DFT results

r2SCANh gives Os2Si3 (osmium sesquisilicide) [No. 60] a lattice parameter a of 11.153 angstrom, a unit-cell edge length b of 8.935 angstrom and a lattice constant c of 5.575 angstrom. Experiment gives Os2Si3 (Pbcn) a = 11.094, b = 8.927, c = 5.551 Å (diffraction, on the paper's own axes).
SCAN gives LuAg2 [No. 139] a lattice parameter a of 3.611 angstrom and a lattice constant c of 9.036 angstrom. When it is measured, a = 3.628, c = 9.113 Å (MoSi2 type).
GGA-PBE gives WAl4 [Cm] a lattice parameter a of 5.279 angstrom, a unit-cell edge length b of 17.816 angstrom, a lattice constant c of 5.242 angstrom and a lattice parameter β of 100.03 degrees.
r2SCAN+D4 gives CuAu-I-type platinum manganese a lattice parameter a of 2.825 angstrom and a lattice constant c of 3.651 angstrom. In the lab, it shows a = 2.726, c = 3.712 Å (diffraction).
r2SCANh predicts that full-Heusler Co2TiGa has a lattice parameter a of 5.846 angstrom. As measured, it has a = 5.85 Å (Heusler).
r2SCAN+D4 predicts that MnPS3 (manganese phosphorus trisulfide) [No. 12] has a lattice parameter a of 6.031 angstrom, a unit-cell edge length b of 10.451 angstrom, a lattice constant c of 6.803 angstrom and a lattice parameter β of 106.98 degrees. Experimentally, it has a = 6.077, b = 10.524, c = 6.796 Å (on the paper's own axes).
r2SCAN+D4 predicts that chalcocyanite (copper sulfate) has a lattice parameter a of 8.377 angstrom, a unit-cell edge length b of 6.623 angstrom and a lattice constant c of 4.838 angstrom. Experiment gives it a = 8.396, b = 6.676, c = 4.827 Å (100 K, diffraction, on the paper's own axes).
r2SCANh predicts that TaPt3 [No. 11] has a lattice parameter a of 4.884 angstrom, a unit-cell edge length b of 5.548 angstrom, a lattice constant c of 9.299 angstrom and a lattice parameter β of 100.67 degrees.